Computed values

When spinel Hf<sub>3</sub>N<sub>4</sub> is calculated with PBE, the theoretical band gap is 0.84 eV. Measurements on Hf3N4 (I-43d) find a band gap of 2.05 eV (soft X-ray absorption and emission spectroscopy).

We ran LDA (VWN) on FeNiB in Ima2 (+3.6% biaxial strain in the (001) plane) and found that its magnetic moment is 0.67 μB per atom.

When Bi<sub>2</sub>FeAlO<sub>6</sub> (bismuth iron aluminum oxide) in Amm2 is calculated with r2SCAN (remark: not the ground state), the largest spin moment on one atom is 4.001 μB.

We ran PBE on TaMoTe4 in P-6m2 (-2.4% biaxial strain in the (0001) plane) and found that its density of states within about 0.2 eV of the Fermi level is 0.633 states/eV per atom.

We ran PET-OMat-S (machine-learned potential) on Fe<sub>5</sub>Pt<sub>2</sub>Ni<sub>3</sub> intermetallic in P2/m (remark: without LO-TO splitting) and found that its highest zone-center phonon is 276 cm⁻¹.

We ran optB88-vdW on OsIrTe<sub>4</sub> (osmium iridium telluride) in P2/m (remark: doubtful: it includes the strain energy of another functional's geometry) and found that its formation energy is -0.03 eV per atom.

We ran MACE-MPA-0 (machine-learned potential) on HfTiNbN<sub>3</sub> (hafnium titanium niobium nitride) in I4mm and found that its volume is 10.9 Å³ per atom.

We ran PBEsol on Co4N in Pm-3m (+2.4% uniaxial strain along [111]) and found that its volume is 10.0 Å³ per atom.

We ran r2SCAN on ordered NaSn<sub>0.5</sub>Ge<sub>0.5</sub>Cl<sub>3</sub> in P4/mmm (P = 8 GPa) and found that its theoretical band gap is 0.00 eV.

We ran PBE on Sc4In3N7 in C2/m and found that its formation energy is -0.90 eV per atom.

We ran PBE on ScAlN2 in P4/mmm (+3% biaxial strain in the (100) plane, other dimensions held) and found that its theoretical band gap is 0.72 eV.

When rhombohedral CsGeCl<sub>3</sub> in R3m (-1.5% biaxial strain parallel to (0001)) is calculated with GW (G0W0 from LDA), the theoretical band gap is 3.58 eV.

We ran PBE on cubic perovskite PbZrO<sub>3</sub> (constrained to the BaZrO<sub>3</sub> lattice) (remark: without LO-TO splitting) and found that its highest zone-center phonon is 476 cm⁻¹.

We ran SCAN on SbBN2 in P3m1 (remark: doubtful: it includes the strain energy of another functional's geometry) and found that its formation energy is 0.38 eV per atom.

When ZrWAl6 in C2/m is calculated with PBEsol, the shortest distance from W to its first shell of neighbours is 2.677 Å and the longest distance from W to its first shell of neighbours is 2.886 Å.

We ran PBEsol on TiV<sub>3</sub>O<sub>8</sub> (titanium vanadium oxide) in C2/m (+0.75% [100]/[010] shear strain) and found that its mean distance to the nearest neighbour is 1.902 Å, its shortest distance from O to its first shell of neighbours is 1.890 Å and its longest distance from O to its first shell of neighbours is 1.965 Å.